With PET-OMat-S (machine-learned potential), we obtain for La2CoCuSb4 (space group No. 115) a shear modulus (Hill average) of 26.16 GPa, a Young's modulus (Hill average) of 69.17 GPa, an elastic constant C11 of 111.4 GPa, an elastic constant C12 of 40.89 GPa, an elastic constant C13 of 51.61 GPa and an elastic constant C33 of 77.86 GPa.
With MACE-MPA-0 (machine-learned potential), we obtain for Ga5PAs2Sb2 (space group Cm) a shear modulus (Hill average) of 30.23 GPa and a Young's modulus (Hill average) of 76.99 GPa.
Calculations on TaVN2 (space group No. 174) with SevenNet-0 (machine-learned potential) yield a shear modulus (Hill average) of 24.26 GPa, a Young's modulus (Hill average) of 70.38 GPa, an elastic constant C11 of 245.9 GPa, an elastic constant C12 of 236.1 GPa, an elastic constant C13 of 187.5 GPa and an elastic constant C33 of 451.5 GPa.
With SevenNet-l3i5 (machine-learned potential), we obtain for CaCdZn4O6 (space group No. 8) a shear modulus (Hill average) of 26.83 GPa, a Young's modulus (Hill average) of 74.31 GPa, a Poisson's ratio (Hill average) of 0.385, a longitudinal speed of sound in a polycrystal of 5.334 km/s, a transverse speed of sound in a polycrystal of 2.307 km/s and an elastic Debye temperature of 321.9 K.
With MACE-MPA-0 (machine-learned potential), we obtain for AgCuCr2Se4 (space group No. 8) a shear modulus (Hill average) of 23.38 GPa and a Young's modulus (Hill average) of 62.87 GPa.
With PET-OMat-S (machine-learned potential), we obtain for delta-NbN (at the lattice parameters of ZrN) a shear modulus (Hill average) of 71.75 GPa, a Young's modulus (Hill average) of 191.4 GPa, an elastic constant C11 of 357.0 GPa, an elastic constant C12 of 109.8 GPa, an elastic constant C44 of 49.03 GPa and a Poisson's ratio (Hill average) of 0.334. In experiments on unstrained NbN (Fm-3m), the shear modulus is 165 GPa (Voigt average of elastic constants measured by neutron scattering), the Young's modulus is 400 GPa (sound velocity), the C11 is 608 GPa (295 K, neutron scattering), the C12 is 134 GPa (295 K, neutron scattering), the C44 is 117 GPa (295 K, neutron scattering) and the Poisson's ratio is 0.26 (sound velocity).
Calculations on Zn3In2GeO8 (space group No. 8) with SevenNet-0 (machine-learned potential) yield a shear modulus (Hill average) of 47.25 GPa, a Young's modulus (Hill average) of 127.8 GPa, a Poisson's ratio (Hill average) of 0.353, a longitudinal speed of sound in a polycrystal of 5.858 km/s, a transverse speed of sound in a polycrystal of 2.795 km/s and an elastic Debye temperature of 405.6 K.
With PBE, we obtain for LiInS2 (space group No. 156) a shear modulus (Hill average) of 14.34 GPa, a Young's modulus (Hill average) of 37.47 GPa, an elastic constant C11 of 64.41 GPa, an elastic constant C12 of 30.60 GPa and an elastic constant C13 of 15.95 GPa.
Calculations on hexagonal diamond Si with PBE yield a shear modulus (Hill average) of 61.13 GPa, a Young's modulus (Hill average) of 149.1 GPa, an energy relative to the diamond structure of 11.16 meV/atom, a Poisson's ratio (Hill average) of 0.220 and a Vickers hardness (empirical estimate) of 9.230 GPa. In the lab, Si (Fd-3m) shows a shear modulus of 64.1 GPa and a Poisson's ratio of 0.22 (298 K). In the lab, Si (cubic, Fd-3m) shows a Knoop hardness of 1150 kgf/mm², or 11.28 GPa (298 K). In the lab, Si (diamond, Fd-3m) shows a Young's modulus of 169 GPa (298 K, in the (111) plane).
With MACE-MPA-0 (machine-learned potential), we obtain for Fe (space group No. 225) a shear modulus (Hill average) of 75.63 GPa, a Young's modulus (Hill average) of 162.5 GPa, an elastic constant C11 of 113.9 GPa, an elastic constant C12 of 38.39 GPa, an elastic constant C44 of 120.0 GPa and a Poisson's ratio (Hill average) of 0.074. As measured, Fe (Im-3m) has a Young's modulus of 207 GPa (ingot iron). As measured, Fe (α, Im-3m) has a shear modulus of 81.4 GPa. As measured, Fe (α, bcc, Im-3m) has a Poisson's ratio of 0.29.
With PET-OMAD-S+D3(BJ) (machine-learned potential), we obtain for ScPS2Te2 (space group No. 5) a shear modulus (Hill average) of 18.50 GPa and a Young's modulus (Hill average) of 45.39 GPa.
With r2SCAN, we obtain for YAl2InN4 (space group No. 10) a shear modulus (Hill average) of 126.5 GPa, a Young's modulus (Hill average) of 316.3 GPa, a Poisson's ratio (Hill average) of 0.250, a longitudinal speed of sound in a polycrystal of 7.969 km/s and a transverse speed of sound in a polycrystal of 4.601 km/s.
With PBEsol, we obtain for K2PtH4 (space group I4/mmm) a shear modulus (Hill average) of 8.81 GPa, a Young's modulus (Hill average) of 22.73 GPa, an elastic constant C11 of 27.02 GPa, an elastic constant C12 of 11.58 GPa and an elastic constant C13 of 12.50 GPa.
With PET-MAD-S 1.6 (machine-learned potential), we obtain for NaMoO3 (space group Pm-3m) a shear modulus (Hill average) of 93.51 GPa, a Young's modulus (Hill average) of 239.3 GPa, an elastic constant C11 of 369.5 GPa, an elastic constant C12 of 86.44 GPa, an elastic constant C44 of 70.44 GPa and a Poisson's ratio (Hill average) of 0.279.
With CHGNet 0.3.0 (machine-learned potential), we obtain for Li2SnO2 (space group No. 164) a shear modulus (Hill average) of 36.21 GPa, a Young's modulus (Hill average) of 94.71 GPa, an elastic constant C11 of 118.4 GPa, an elastic constant C12 of 64.75 GPa, an elastic constant C13 of 58.22 GPa and an elastic constant C33 of 141.6 GPa.
Calculations on TaNbN2 (space group No. 156) with PET-OMAD-S (machine-learned potential) yield a shear modulus (Hill average) of 42.29 GPa, a Young's modulus (Hill average) of 120.1 GPa, an elastic constant C11 of 263.7 GPa, an elastic constant C12 of 209.1 GPa, an elastic constant C13 of 231.0 GPa and an elastic constant C33 of 507.9 GPa.
Calculations on SrTaNO2 (space group No. 26) with r2SCAN+SOC yield a shear modulus (Hill average) of 96.59 GPa, a Young's modulus (Hill average) of 242.8 GPa, an energy relative to the C2/m structure of -17.57 meV/atom, a Poisson's ratio (Hill average) of 0.257 and a longitudinal speed of sound in a polycrystal of 6.112 km/s.
With GFN1-xTB (tight binding), we obtain for Ga3P2As (space group No. 156) (at the lattice parameters of In3P2As) a shear modulus (Hill average) of 26.13 GPa, a Young's modulus (Hill average) of 59.80 GPa, an elastic constant C11 of 64.42 GPa, an elastic constant C12 of 11.32 GPa, an elastic constant C13 of 8.45 GPa and an elastic constant C33 of 66.78 GPa.
With PET-MAD-S 1.6 (machine-learned potential), we obtain for IrCuAl2 (space group No. 123) a shear modulus (Hill average) of 83.38 GPa, a Young's modulus (Hill average) of 212.0 GPa, an elastic constant C11 of 258.9 GPa, an elastic constant C12 of 105.5 GPa, an elastic constant C13 of 125.3 GPa and an elastic constant C33 of 177.5 GPa.
With PET-OMat-S (machine-learned potential), we obtain for ZrSiC2 (space group Pm) a shear modulus (Hill average) of 125.4 GPa and a Young's modulus (Hill average) of 304.1 GPa.
Calculations on Na4BaS2Br2 (space group No. 123) with PET-MAD-S 1.6 (machine-learned potential) (remark: doubtful: the cell is unstable against strain in DFT) yield a shear modulus (Hill average) of 7.77 GPa, a Young's modulus (Hill average) of 20.77 GPa, an elastic constant C11 of 32.91 GPa, an elastic constant C12 of 19.21 GPa, an elastic constant C13 of 14.13 GPa and an elastic constant C33 of 30.29 GPa.
Calculations on Ba2PbSnO6 (space group No. 123) with PBE yield a shear modulus (Hill average) of 72.45 GPa, a Young's modulus (Hill average) of 177.8 GPa, an elastic constant C11 of 216.2 GPa, an elastic constant C12 of 57.12 GPa, an elastic constant C13 of 54.67 GPa and an elastic constant C33 of 210.9 GPa.
With MACE-MPA-0+D3(BJ) (machine-learned potential), we obtain for LaYS3 (space group No. 156) a shear modulus (Hill average) of 17.58 GPa, a Young's modulus (Hill average) of 48.53 GPa, an elastic constant C11 of 101.9 GPa, an elastic constant C12 of 69.88 GPa, an elastic constant C13 of 58.05 GPa and an elastic constant C33 of 64.89 GPa.
Calculations on Li2BiNbO6 (space group No. 148) with PET-OMAD-S (machine-learned potential) yield a shear modulus (Hill average) of 71.01 GPa, a Young's modulus (Hill average) of 177.6 GPa, an elastic constant C11 of 207.9 GPa, an elastic constant C12 of 47.85 GPa, an elastic constant C13 of 89.17 GPa and an elastic constant C33 of 203.1 GPa.
Calculations on BaSrW2O8 (space group I-4) with PET-OMat-S (machine-learned potential) yield a shear modulus (Hill average) of 25.05 GPa, a Young's modulus (Hill average) of 65.61 GPa, an elastic constant C11 of 95.70 GPa, an elastic constant C12 of 50.74 GPa, an elastic constant C13 of 37.18 GPa and an elastic constant C33 of 80.30 GPa.
Calculations on FeCoPdNi (space group No. 25) with MACE-MPA-0 (machine-learned potential) yield a shear modulus (Hill average) of 84.83 GPa, a Young's modulus (Hill average) of 220.0 GPa, a Poisson's ratio (Hill average) of 0.297, a longitudinal speed of sound in a polycrystal of 5.623 km/s, a transverse speed of sound in a polycrystal of 3.023 km/s and an elastic Debye temperature of 432.8 K.
Calculations on Sn4SiSe10 (space group No. 164) with MACE-MPA-0+D3(BJ) (machine-learned potential) yield a shear modulus (Hill average) of 16.40 GPa, a Young's modulus (Hill average) of 41.37 GPa, an elastic constant C11 of 94.84 GPa, an elastic constant C12 of 32.82 GPa, an elastic constant C13 of 9.21 GPa and an elastic constant C33 of 26.48 GPa.
With SevenNet-0 (machine-learned potential), we obtain for LaGdCu2O4 (space group No. 12) a shear modulus (Hill average) of 26.08 GPa, a Young's modulus (Hill average) of 72.24 GPa, a Poisson's ratio (Hill average) of 0.385, a longitudinal speed of sound in a polycrystal of 4.886 km/s, a transverse speed of sound in a polycrystal of 2.112 km/s and an elastic Debye temperature of 274.7 K.
With MEAM (force field), we obtain for Ni3Al4 (space group Cm) (remark: doubtful: it relaxed to a cell whose proportions differ from the given one's by over 8%) a shear modulus (Hill average) of 54.27 GPa, a Young's modulus (Hill average) of 141.4 GPa, a Poisson's ratio (Hill average) of 0.303, a longitudinal speed of sound in a polycrystal of 6.118 km/s, a transverse speed of sound in a polycrystal of 3.251 km/s and an elastic Debye temperature of 458.6 K.
With SevenNet-0 (machine-learned potential), we obtain for NbWMo2 (space group Fm-3m) a shear modulus (Hill average) of 40.61 GPa, a Young's modulus (Hill average) of 115.7 GPa, an elastic constant C11 of 314.6 GPa, an elastic constant C12 of 228.1 GPa, an elastic constant C44 of 38.95 GPa and a Poisson's ratio (Hill average) of 0.425.
With SevenNet-l3i5 (machine-learned potential), we obtain for FeCoPt6 (space group No. 99) a shear modulus (Hill average) of 87.98 GPa, a Young's modulus (Hill average) of 235.7 GPa, a highest zone-centre vibration of the computed cell of 194.2 cm⁻¹, a Poisson's ratio (Hill average) of 0.339, a longitudinal speed of sound in a polycrystal of 4.445 km/s and a transverse speed of sound in a polycrystal of 2.192 km/s.
With PBE, we obtain for Sn2CdSeTe2 (space group No. 156) a shear modulus (Hill average) of 12.94 GPa, a Young's modulus (Hill average) of 35.45 GPa, an elastic constant C11 of 68.44 GPa, an elastic constant C12 of 28.54 GPa, an elastic constant C13 of 43.07 GPa and an elastic constant C33 of 46.27 GPa.